monoclinic Be3ZnSe3Te [Pm]
functional: PET-OMat-S (machine-learned potential)
min. optical phonon freq. at Γ (imag. as negative): 52.59 cm⁻¹

orthorhombic Na2TlCl3 [Immm]
functional: MACE-MPA-0 (machine-learned potential)
mean atomic volume: 27.9 Å³ per atom

double perovskite tricalcium tungstate
functional: DD-r2SCANH
calculated electronic band gap: 5.71 eV
observed: band gap 3.6 eV (powder, diffuse reflectance)

TaWRu3 [Cmcm]
functional: PET-MAD-S 1.6 (machine-learned potential)
Voigt–Reuss–Hill shear modulus: 47.23 GPa
E_VRH: 132.2 GPa
Poisson's ratio (Voigt–Reuss–Hill average): 0.400
longitudinal wave velocity of the polycrystalline aggregate: 4.418 km s⁻¹
S-wave velocity of the polycrystalline material: 1.807 km s⁻¹
Debye temperature from elastic wave velocities: 245.1 K

orthorhombic ordered Cd0.4Hg0.6S0.6Se0.4 [Imm2], ε_biax = -2.4% in the (001) plane
functional: DFT-r2SCAN
longest Hg bond length in the first coordination shell: 2.655 Å
lattice strain perpendicular to the (001) planes: 3.586 %

tetragonal Al3PAs2 [I4/mmm]
functional: MACE-MPA-0 (machine-learned potential)
elastic tensor component C44: 36.46 GPa
Poisson's ratio (Voigt–Reuss–Hill average): 0.291
longitudinal wave velocity of the polycrystalline aggregate: 5.923 km s⁻¹
S-wave velocity of the polycrystalline material: 3.216 km s⁻¹
Debye temperature from elastic wave velocities: 410.4 K

tetragonal ordered Sr0.5Ca0.5RuSi0.25Ge0.75 [I4mm], ε_biax = +2.4% in the (001) plane
functional: DFT-PBEsol
near-Fermi-level density of states (DOS, window half-width ≈ 0.4 eV): 0.410 states/eV per atom
strain energy: 12.77 meV atom⁻¹
average in-plane stress (σ_xx + σ_yy)/2 (tensile > 0): 4.055 GPa

hexagonal ordered CaCuP0.5As0.5 [P-6m2], uniaxial [1-100] strain of +1.6%
functional: MACE-MPA-0 (machine-learned potential)
strain energy: 1.931 meV atom⁻¹
axial stress under uniaxial loading (tensile positive): 1.975 GPa

cubic perovskite cesium magnesium chloride [Pm-3m]
functional: GW (G0W0@HSE06)
calculated electronic band gap: 7.37 eV
observed: CsMgCl3 (P63/mmc): band gap 8.5 eV

monoclinic KLaTi2O6 [C2/m], uniaxial ε_[010] = +2%, ε_⊥ = 0
functional: DFT-PBEsol
min. optical phonon freq. at Γ (imag. as negative): 32.72 cm⁻¹
average ε_∞: 3.735
n_∞ (orientational average): 1.933

monoclinic ordered HgPbAs0.5PSb0.5 [C2], keeping the Cd2Pb2AsP2Sb lattice
functional: r2SCAN+rVV10
near-Fermi-level density of states (DOS, window half-width ≈ 0.2 eV): 0.087 states/eV per atom

monoclinic InB3Sb4 [Cm]
functional: PET-OMat-S (machine-learned potential)
mean atomic volume: 22.1 Å³ per atom

SSe2 [P41212]
functional: SCAN
remark: doubtful: it includes the strain energy of another functional's geometry
ΔH_f: 0.29 eV atom⁻¹

cubic NiAuTe [F-43m]
functional: r2SCAN+rVV10
near-Fermi-level density of states (DOS, window half-width ≈ 0.2 eV): 0.490 states/eV per atom
average Fermi velocity: 6.513 10⁵ m/s

monoclinic ordered PbZr0.5Ti0.5O3 [Cm], (010) in-plane biaxial strain of -4.5%, no out-of-plane cell relaxation
functional: DFT-HSE06
calculated direct band gap: 3.349 eV
strain energy: 55.83 meV atom⁻¹
average in-plane stress (σ_xx + σ_yy)/2 (tensile > 0): -16.30 GPa

VP2 [C2/m]
functional: SCAN
near-Fermi-level density of states (DOS, window half-width ≈ 0.2 eV): 0.124 states/eV per atom